First-principles data

Compound & Symmetry & System & observed & Method & Result \\
\hline
cubic radium zinc tungsten oxide (Ra2ZnWO6) & Fm-3m, cubic & - & - & DFT (PBEsol) & formation energy per atom -2.48 eV/atom \\
rhombohedral As3 In5 Sb2 & R3m, rhombohedral & - & InAs0.6Sb0.4 (random alloy without CuPt ordering, F-43m): band gap = 0.12 eV (film, 13 K, photoluminescence) & DFT (PBEsol) & calculated bandgap energy 0.00 eV \\
tetragonal Cs2 F5 Mo1 O1 & I4mm, tetragonal & - & - & DFT (PBEsol) & lowest optical-branch frequency at the BZ center (negative for an imaginary mode) 40.31 cm^-1 \\
monoclinic Pt-Ni compound Pt4Ni & C2/m, monoclinic & - & - & DFT (PBEsol) & magnetic moment per atom 0.29 μB per atom \\
tetragonal Cl2 Cs2 F4 Pt1 & I4/mmm, tetragonal & +2% uniaxial strain along [001], other dimensions held & - & WC & E_strain 0.619 meV/atom; σ (uniaxial, tension positive) 0.436 GPa \\
hexagonal Hf-Ti-Ni compound HfTiNi6 & P-6m2, hexagonal & - & - & PBEsol+DMFT & largest lasting magnetic moment of any d shell in the paramagnetic regime 0.056 μB; largest unscreened (instantaneous) d-shell local moment 1.611 μB; quasiparticle mass enhancement factor m*/mb 1.315 \\
tetragonal Ag2 Cd1 Ge1 S4 & I-42m, tetragonal & -2% uniaxial strain along [100] & unstrained Ag2 Cd1 Ge1 S4 (Pna21): band gap = 2.32 eV (UV/vis/NIR diffuse reflectance) & B3LYP & calculated bandgap energy 1.93 eV \\
tetragonal Ti-Zn-Sn compound Ti2ZnSn & P4/mmm, tetragonal & - & - & HSE06 hybrid DFT & volume 17.2 A^3/atom \\